Computed values

## barium strontium calcium oxide BaSrCa3O5 (space group Cm)
r2SCAN results
static dielectric constant: 25.2

## CdSiN2 (space group I-42d), (001) plane strained biaxially by -1.2%
r2SCAN results
static dielectric constant: 10.6

## cesium indium scandium sulfide Cs2InScS4 (space group P-3m1), lattice fixed to that of Rb2InScS4
r2SCAN results
static dielectric constant: 11.9

## strontium lead selenide SrPbSe2 (space group C2/m), lattice fixed to that of SrSnSe2
PBEsol results
remark: doubtful
static dielectric constant: 63.0

## zinc selenide (space group R3m)
PBEsol results
remark: doubtful
static dielectric constant: 10.2
experiment: ZnSe (F-43m): static permittivity 9.2 (300 K)

## barium oxide (space group F-43m)
r2SCAN+D3(BJ)-ATM results
static dielectric constant: 9.1
experiment: BaO (rocksalt, Fm-3m): static permittivity 34

## K2YO6I (space group Fm-3m)
r2SCAN+D3(BJ)-ATM results
static dielectric constant: 12.1

## barium hexafluorostannate (space group R-3m)
r2SCAN results
static dielectric constant: 8.4

## vacancy-ordered double perovskite cesium zirconium bromide
PBEsol results
static dielectric constant: 7.6

## barium tungsten oxide Ba2WO5 (space group Pnma)
PBEsol results
static dielectric constant: 80.4

## potassium yttrium scandium telluride K2YScTe4 (space group P2/m)
PBEsol results
remark: doubtful
static dielectric constant: 15.2

## Ag6As2O6SeS (space group R3)
r2SCAN results
remark: doubtful
static dielectric constant: 11.5

## chalcopyrite silver aluminum telluride, -0.8% uniaxial deformation along [110]
PBEsol results
remark: doubtful
static dielectric constant: 10.9

## AgCdPO4 (space group I-4)
PBEsol results
static dielectric constant: 8.1

## wolframite-type indium vanadate (space group P2/c), (001) plane strained biaxially by +3%
PBEsol results
static dielectric constant: 34.6

## lithium magnesium indium oxide LiMgInO3 (space group Imm2)
PBEsol results
static dielectric constant: 15.7

## sodium fluoride NaF3 (space group R-3m)
PBEsol results
static dielectric constant: 23.7

## Be2Zn3Se4Te (space group R3m)
PBEsol results
static dielectric constant: 9.5

## RbNaAsH (space group P3m1)
PBEsol results
remark: doubtful
static dielectric constant: 11.0

## magnesium cyanamide (space group P6_3/mmc), under +4.5% shear between [1-100] and [0001]
r2SCAN results
static dielectric constant: 8.1

## ordered Ga0.4Al0.6N (space group R3m)
PBEsol results
static dielectric constant: 9.2

## HfTi2SiC4 (space group P3m1), (0001)-plane biaxial strain: +1.6%, cell clamped out of plane
r2SCAN results
remark: doubtful
static dielectric constant: 22.7

## rhombohedral potassium niobate, (0001) plane strained biaxially by -1%
PBEsol results
static dielectric constant: 49.0
experiment: unstrained KNbO3 (Amm2): static permittivity 1000 (single crystal, component paired with r42)

## Ca4TeSeF4 (space group Cmmm)
r2SCAN results
static dielectric constant: 15.9

## copper sulfide Cu2S3 (space group Fdd2)
PBEsol results
remark: doubtful
static dielectric constant: 17.0

## ordered CdS0.6Te0.4 (space group C2)
PBEsol results
remark: doubtful
static dielectric constant: 11.3

## ordered Ba0.75Ca0.25Te (space group Cmmm), (001)-plane biaxial strain: +2%, cell clamped out of plane
PBEsol results
static dielectric constant: 15.1

## hexagonal germanium dioxide, (0001) plane strained biaxially by -1.5%
r2SCAN+D3(BJ) results
static dielectric constant: 6.1
experiment: unstrained GeO2 (P42/mnm): static permittivity 14.5 (single crystal, in the basal plane, infrared reflectance)

## Na2LaO6I (space group R-3), (11-20) plane strained biaxially by +1%
PBEsol results
static dielectric constant: 19.5

## InAl5As6 (space group C222)
PBEsol results
static dielectric constant: 12.3

## KBrCl2 (space group R-3m)
r2SCAN results
static dielectric constant: 12.4

## indium gallium aluminum phosphide In2Ga2AlP5 (space group Imm2)
PBEsol results
static dielectric constant: 12.8